Simulation summary

At the r2SCAN+rVV10 level, Ba₈AgGa₂ in C2/m shows a ΔEf of -0.23 eV atom⁻¹.
At the DFT-r2SCAN level, barium orthosilicate in Pnma shows a ΔEf of -3.16 eV atom⁻¹. When it is measured, the formation enthalpy is -2297 kJ/mol, or -3.401 eV/atom (298 K, calorimetry).
At the DFT-r2SCAN level, Na₆InSn₂ in Cmcm shows a ΔEf of -0.22 eV atom⁻¹.
According to DFT (LDA), Ni₅Rh₄ in I4/mmm has a ΔEf of 0.05 eV atom⁻¹.
According to DFT-r2SCAN, Sc₂CuSi₂ in P4/mbm has a ΔEf of -0.69 eV atom⁻¹.
According to r2SCAN+U, CoAl₃O₆ in R3 has a ΔEf of -2.83 eV atom⁻¹.
According to HSEsol, Ba₃WN₄ in Pbca has a ΔEf of -1.03 eV atom⁻¹.
At the DFT-HSE06 level, Ag₂ZnSiSe₃S in Cm shows a ΔEf of -0.50 eV atom⁻¹.